Experimentally, CoFe (phase not stated) has a band gap of 0 eV (metallic, no gap). Within DFT (LDA), CoFe (space group P2/c) is found to have a calculated bandgap of 0.00 eV. In4Al3P3As4 (space group R3m) (+1% biaxial strain in the (0001) plane) was studied in DFT-PBEsol, where its calculated bandgap equals 0.42 eV. Experiment gives Ba2BiTaO6 (R-3) a band gap of 3.2 eV (film, 40 nm, optical absorption). monoclinic Ba2BiTaO6 (-1% equibiaxial strain in (001)) was studied in PBE0@PBE, where its calculated bandgap equals 4.13 eV. Within DFT-PBE, HfZrO4 (space group Pc) (at 5 GPa) is found to have a calculated bandgap of 3.87 eV. Within LAK, Mo2VN3 (space group P-3m1) (at 1.5 GPa) is found to have a calculated bandgap of 0.00 eV. Within RPBE, CoNi3Si8 (space group Cmmm) is found to have a calculated bandgap of 0.00 eV. BaSrHf2O6 (space group Fm-3m) was studied in HSE06@PBE, where its calculated bandgap equals 5.46 eV. In experiments on WSSe (P3m1), the optical gap is 1.9 eV (film, 1 layer, 0 K, photoluminescence). Within GW (G0W0@LDA), 2H-WSSe (+1% equibiaxial strain in (0001)) is found to have a calculated bandgap of 1.40 eV. ZrWS2 (space group Pmm2) (uniaxial strain ∥ [010]: -2%) was studied in DFT-PBE, where its calculated bandgap equals 0.00 eV. Within DFT-HSE06, PZT 50/50 (space group I4mm) is found to have a calculated bandgap of 3.64 eV. ordered NbAs0.75P0.25 (space group P1) (50% unlike-species pairs, P1 ordering) was studied in r2SCAN+D3(BJ)-ATM, where its calculated bandgap equals 0.00 eV. In the lab, SnS2 (P-3m1) shows a band gap of 2.28 eV (single crystal, p-type, halogen-free vapor transport, 5% excess sulfur). 2H-tin disulfide (-0.8% equibiaxial strain in (0001)) was studied in PBE0, where its calculated bandgap equals 2.79 eV. Experiment gives In3PAs2 (alloy, F-43m) a band gap of 0.7 eV (0 K, transmission edge and photoluminescence). Within DFT-HSE06, In3PAs2 (space group I-4m2) is found to have a calculated bandgap of 0.47 eV. Al2PAs (space group P3m1) was studied in GW (G0W0@PBE), where its calculated bandgap equals 2.37 eV. As measured, Sb (amorphous) at ambient pressure has a band gap of 0.1 eV. rhombohedral antimony (space group R-3m) (at 3 GPa) was studied in revTPSS, where its calculated bandgap equals 0.00 eV. Experiment gives CdCl2 (R-3m) a band gap of 6.4 eV (single crystal, near-normal-incidence reflectance). CdCl2 (space group R-3m) was studied in DFT-r2SCAN, where its calculated bandgap equals 4.03 eV.